Computed values

| Formula | Space group | System | Method | Remark | Result | measured |
|---|---|---|---|---|---|---|
| Ga4SbAs3 | P-43m | - | DFT-PBEsol | - | modulus of rigidity (Hill average) 36.47 GPa; E_Hill 91.91 GPa; second-order elastic constant C11 98.59 GPa; second-order elastic constant C12 46.52 GPa; second-order elastic constant C44 45.70 GPa; Voigt-Reuss-Hill Poisson ratio ν_VRH 0.260 | - |
| GeSi7 | Amm2 | - | GFN1-xTB (tight binding) | - | modulus of rigidity (Hill average) 45.00 GPa; E_Hill 114.2 GPa; Voigt-Reuss-Hill Poisson ratio ν_VRH 0.269; calculated Vickers hardness (empirical relation) 6.795 GPa; polycrystalline longitudinal sound velocity 7.536 km/s | - |
| cubic diamond (carbon) | - | - | HSEsol | - | computed smallest direct gap 6.987 eV | smallest direct gap 7.3 eV (diamond, 298 K) |
| YSc2In3N6 | C2/m | biaxial ε∥ = +0.5%, (010) plane | revTPSS | - | electron effective mass 0.20 m_0 | - |
| KGeAsI2 | P-6m2 | P = 1.5 GPa | DFT-r2SCAN | - | volume 34.0 Å^3/atom | - |
| LaB2 | I4/mmm | - | PBE+D3(BJ) | - | electronic DOS in a window of about ±0.2 eV centered on the Fermi energy 0.528 states/eV per atom; average vF 5.666 10⁵ m/s | - |
| HfVSe4 | Pc | - | MACE-MPA-0 (machine-learned potential) | - | wavenumber of the lowest-lying optical phonon at the Brillouin zone centre (negative if imaginary) 48.92 cm^-1 | - |
| NbW2Si6 | C222 | uniaxial strain ∥ [100]: +2% | PW91 | - | electronic DOS in a window of about ±0.2 eV centered on the Fermi energy 0.249 states/eV per atom | - |
| beta-H2NiO2 | - | P = 2 GPa | rev-vdW-DF2 | - | computed bandgap 0.91 eV | H2NiO2 (P-3m1): optical gap 3.7 eV (approximate, p-type, discharged electrode material, optical absorption) |
| MoVS4 | P-6m2 | - | DFT-r2SCAN | - | net magnetization 0.16 μB per atom | - |
| InGaAlP3 | Cm | 57% unlike-species pairs, Cm ordering | PET-OMAD-S+D3(BJ) (machine-learned potential) | - | enthalpy of formation -0.33 eV/atom | - |
| ScGa4Al3N8 | Pm | uniaxial strain ∥ [100]: -2% | DFT-r2SCAN | - | electron effective mass 0.26 m_0 | - |
| beta-Y2Si2O7 | C2/m | +1.5% biaxial strain in the (100) plane | HSE06@PBE | - | computed smallest direct gap 6.661 eV | - |
| hexagonal cesium cadmium bromide | - | +1% strain along the [0001] axis, no transverse cell relaxation | DFT-PBEsol | doubtful | harmonic average of the effective mass of holes over crystal directions 0.930 m_0 | - |
| ZnGeN2 | P3m1 | - | DFT-PBE | - | volume 12.1 Å^3/atom | ZnGeN2 (Pna21): volume 11.40 Å³/atom (diffraction) |
| MnFePt6 | P4/mmm | -0.8% biaxial strain in the (100) plane | PET-OMat-S (machine-learned potential) | - | volume 14.9 Å^3/atom | - |